K2SrTa2O7 (I4/mmm): theory against experiment

Lattice constant a: calculated: HSE06 hybrid DFT 3.976 Å; r2SCAN meta-GGA 3.979 Å; DFT (PBEsol) 3.976 Å | experiment: 3.986 Å (powder X-ray diffraction); 3.977 Å (Ruddlesden-Popper type)
Band gap: calculated: DFT (PBEsol) 2.03 eV; r²SCAN+D3(BJ) 2.62 eV; r2SCAN meta-GGA 2.61 eV; DFT-LDA 1.97 eV; AK13 2.75 eV; HLE17 2.27 eV; vdW-DF-cx 2.10 eV; r²SCAN+rVV10 2.60 eV; DFT (PBE) 2.14 eV; MS2 2.25 eV; HSE06 hybrid DFT 3.61 eV; optB88-vdW 2.01 eV; TASK 3.21 eV; DD-r²SCANH with spin-orbit coupling 4.79 eV | experiment: 3.8 eV (powder, diffuse reflectance)
Volume: calculated: r²SCAN+D3(BJ) 14.2 Å³/atom; MACE-MPA-0 (machine-learned potential) 14.92 Å³/atom; HSE06 hybrid DFT 14.4 Å³/atom; MS2 14.42 Å³/atom; r²SCAN+rVV10 14.2 Å³/atom; SevenNet-0 (machine-learned potential) 14.82 Å³/atom; optB88-vdW 14.54 Å³/atom; r2SCAN meta-GGA 14.36 Å³/atom; DFT (PBEsol) 14.25 Å³/atom; DFT (PBE) 14.79 Å³/atom; SCAN+rVV10 14.17 Å³/atom; PET-MAD-S 1.6 (machine-learned potential) 14.39 Å³/atom; PET-OMAD-S (machine-learned potential) 14.28 Å³/atom; DFT-LDA 13.68 Å³/atom | experiment: 14.42 Å³/atom (diffraction)